DFT results

BaAuO2 (space group R-3m)
functional: BEEF-vdW
remark: doubtful: it includes the strain energy of another functional's geometry
energy of formation: -1.50 eV per atom

SnW3 (space group Pm-3n)
functional: HSE06 hybrid DFT
remark: doubtful: it includes the strain energy of another functional's geometry
energy of formation: 0.40 eV per atom

ordered CuTa0.5Nb1.5Sb3 (space group Fmm2)
functional: PET-OMAD-S (machine-learned potential)
energy of formation: -0.22 eV per atom

Ru2RhAl3 (space group P4/mmm)
functional: r2SCAN meta-GGA
energy of formation: -0.89 eV per atom

ordered Hg0.5Zn0.5Te (space group I-42d)
functional: MS-B86bl
remark: doubtful: it includes the strain energy of another functional's geometry
energy of formation: -0.32 eV per atom

FeCo3Ni8 (space group P-31m)
functional: HSE06 hybrid DFT
remark: doubtful: the cell isn't fully relaxed
energy of formation: -0.09 eV per atom

LiCs2Sb (space group Cmcm)
functional: PET-MAD-S 1.6 (machine-learned potential)
energy of formation: -0.60 eV per atom

Al3Au3SeS5 (space group Cm)
functional: r²SCAN+SOC
energy of formation: -0.82 eV per atom

ordered Sr2Zn0.5Cd0.5O3 (space group C2/m)
functional: mBEEF
energy of formation: -2.36 eV per atom

KHO (space group P21/c)
functional: r2SCAN meta-GGA
energy of formation: -1.44 eV per atom
measured: KHO (P21/m): formation enthalpy = -424.8 kJ/mol (298 K)

CsC2N5 (space group C2/c)
functional: SevenNet-0+D3(BJ) (machine-learned potential)
energy of formation: -0.06 eV per atom

Cr3V5 (space group P4/mmm)
functional: r²SCAN+rVV10
remark: doubtful: it includes the strain energy of another functional's geometry
energy of formation: 0.02 eV per atom

Co5NiAl6 (space group Immm)
functional: HSE06 hybrid DFT
remark: doubtful
energy of formation: -0.55 eV per atom

Mg2Y (space group I41/amd)
functional: DFT (PBEsol)
energy of formation: -0.04 eV per atom
measured: Mg2Y (P63/mmc): formation enthalpy = -42.61 kJ/mol (calorimetry)

CsS3 (space group P-1)
functional: rMS-RPBEl
remark: doubtful: it includes the strain energy of another functional's geometry
energy of formation: -0.51 eV per atom

ordered Zr0.5Hf0.5S1.5Te0.25Se0.25 (space group Cm)
functional: DFT-LDA
remark: doubtful: it includes the strain energy of another functional's geometry
energy of formation: -1.67 eV per atom

Nb4Mn4Ni4AlGa3 (space group P-43m)
functional: DFT-LDA
energy of formation: -0.23 eV per atom

Al2Cu5ZnCa4 (space group Amm2)
functional: PET-MAD-S 1.6 (machine-learned potential)
energy of formation: -0.20 eV per atom

NaBa2Sr2Ta3O12 (space group Fmmm)
functional: MACE-MPA-0 (machine-learned potential)
energy of formation: -3.03 eV per atom

Cs2CuAuCl6 (space group I4/mmm)
functional: DFT (PBEsol)
energy of formation: -1.18 eV per atom

Cu2Ni3Sn2 (space group Cm)
functional: DFT (PBEsol)
energy of formation: 0.04 eV per atom

Al6Cu3Ir (space group P3m1)
functional: DFT (PBEsol)
energy of formation: -0.40 eV per atom

Pb2SBr2 (space group Cmcm), sheet, 1 layer
functional: r²SCAN+rVV10
energy of formation: -0.89 eV per atom

Pt3Ti3Ta2 (space group Cmmm)
functional: HSE06 hybrid DFT
remark: doubtful: it includes the strain energy of another functional's geometry
energy of formation: -0.67 eV per atom